DFT results

compound; space group; case; method; remark; result; expt.
SrIr2; Fd-3m; +2% biaxial strain in the (001) plane; PBE; -; DOS within ~0.2 eV of E_F 1.045 states/eV per atom; -
SnZnSeTe; P4/mmm; -; PBE; -; "DOS within ~0.2 eV of E_F 0.306 states/eV per atom; ⟨v_F⟩ 6.948 10⁵ m/s"; -
Ni₂In₃; P3̄m1; -; PBEsol; -; "DOS within ~0.2 eV of E_F 0.325 states/eV per atom; Drude ħω_p (rms average over x, y and z) 5.175 eV; ab-plane unscreened plasma frequency 5.532 eV; intraband plasma frequency ω_p (E ∥ c) 4.374 eV; ρ × λ (directional average) 14.08 10⁻¹⁶ Ω m²; basal-plane ρλ 12.55 10⁻¹⁶ Ω m²"; -
HfMn; P6̄m2; -; PBEsol; not the ground state; "DOS within ~0.2 eV of E_F 0.902 states/eV per atom; ⟨v_F⟩ 2.802 10⁵ m/s; degree of spin polarisation around E_F -10.10 %; largest local spin magnetic moment μ_spin 3.342 μB"; -
AuBiTe2; P3m1; -; PBEsol; -; "DOS within ~0.2 eV of E_F 0.292 states/eV per atom; ⟨v_F⟩ 4.635 10⁵ m/s"; -
Ni₂InSb; Immm; 6 GPa; PW91; -; "DOS within ~0.2 eV of E_F 0.527 states/eV per atom; ⟨v_F⟩ 4.752 10⁵ m/s"; -
ordered Sn₀.₇₅Ge₀.₂₅; C2/m; uniaxial strain ε = -1.5% along [100]; PBE; -; DOS within ~0.2 eV of E_F 0.433 states/eV per atom; -
HgRuP₂; R3m; 3 GPa; LAK; -; "DOS within ~0.2 eV of E_F 0.744 states/eV per atom; ⟨v_F⟩ 3.910 10⁵ m/s"; -
CdSiTe₂; P6̄m2; -; LDA (VWN); doubtful; DOS within ~0.2 eV of E_F 0.104 states/eV per atom; -
B2 ZrPd; -; -; PBEsol; -; "DOS within ~0.2 eV of E_F 1.137 states/eV per atom; ⟨v_F⟩ 5.004 10⁵ m/s"; -
CrNbS4; P-6m2; -; MS2; doubtful; DOS within ~0.2 eV of E_F 0.487 states/eV per atom; -
AlB2-type TaB2; P6/mmm; -; PBEsol; -; "DOS within ~0.2 eV of E_F 0.320 states/eV per atom; ⟨v_F⟩ 8.923 10⁵ m/s; arithmetic mean of the Voigt and Reuss shear moduli 210.4 GPa; Hill Young's modulus E_H 517.6 GPa; elastic stiffness coefficient c11 620.5 GPa; elastic stiffness coefficient c12 159.8 GPa"; shear modulus 228 GPa (powder), Young's modulus 551 GPa (powder)
AuCd; Pm3̄m; lattice parameters set to AuZn values; PBE; -; "DOS within ~0.2 eV of E_F 0.227 states/eV per atom; ⟨v_F⟩ 15.40 10⁵ m/s"; -
SrCr₂As₂; I4/mmm; -; SCAN; -; "DOS within ~0.2 eV of E_F 0.592 states/eV per atom; largest local spin magnetic moment μ_spin 3.230 μB"; ordered moment 1.9 μB (polycrystal, for Cr, 12 K, neutron powder diffraction)
NbWMoSi₆; Fmm2; (001)-plane biaxial strain: +2.4%, cell clamped out of plane; PBE; -; "DOS within ~0.2 eV of E_F 0.310 states/eV per atom; strain energy 24.28 meV atom⁻¹; half-trace of the in-plane stress tensor (compression negative) 11.11 GPa"; -
ScVZn₂; P4/mmm; lattice parameters set to ScVCu₂ values; LDA; -; "DOS within ~0.2 eV of E_F 0.910 states/eV per atom; ⟨v_F⟩ 1.611 10⁵ m/s"; -
TaNb3As2P2; Pmm2; -2.4% biaxial strain in the (001) plane; PBEsol; doubtful; DOS within ~0.2 eV of E_F 0.139 states/eV per atom; -
rhombohedral Sb; R-3m; +1% biaxial strain in the (0001) plane; r2SCAN+D4; doubtful: the k-mesh, or the interpolation on it, may be too coarse; DOS within ~0.2 eV of E_F 0.065 states/eV per atom; -
Sr₂HfRuO₆; C2/m; (001)-plane biaxial strain: +2%, cell clamped out of plane; PBE; -; "DOS within ~0.2 eV of E_F 0.295 states/eV per atom; degree of spin polarisation around E_F -99.23 %; largest local spin magnetic moment μ_spin 1.407 μB; strain energy 10.91 meV atom⁻¹; half-trace of the in-plane stress tensor (compression negative) 6.710 GPa"; -
W₂Ir₃Co₃; Amm2; -; TPSS; -; "DOS within ~0.2 eV of E_F 0.561 states/eV per atom; degree of spin polarisation around E_F -2.88 %; largest local spin magnetic moment μ_spin 0.790 μB"; -
δ′-niobium nitride; -; -; vdW-DF-cx; -; "DOS within ~0.2 eV of E_F 0.202 states/eV per atom; ⟨v_F⟩ 4.587 10⁵ m/s"; -
Ti₃NiSi₄; Pm; -; revPBE; -; DOS within ~0.2 eV of E_F 0.480 states/eV per atom; -
PdNiGe; P4/nmm; +3% (001) biaxial strain; PBEsol; -; "DOS within ~0.2 eV of E_F 0.184 states/eV per atom; strain energy 18.25 meV atom⁻¹; half-trace of the in-plane stress tensor (compression negative) 7.055 GPa"; -
SrPbGe₂O₆; P4/mmm; uniaxial strain ε = +2.25% along [001]; PBE; -; DOS within ~0.2 eV of E_F 0.015 states/eV per atom; -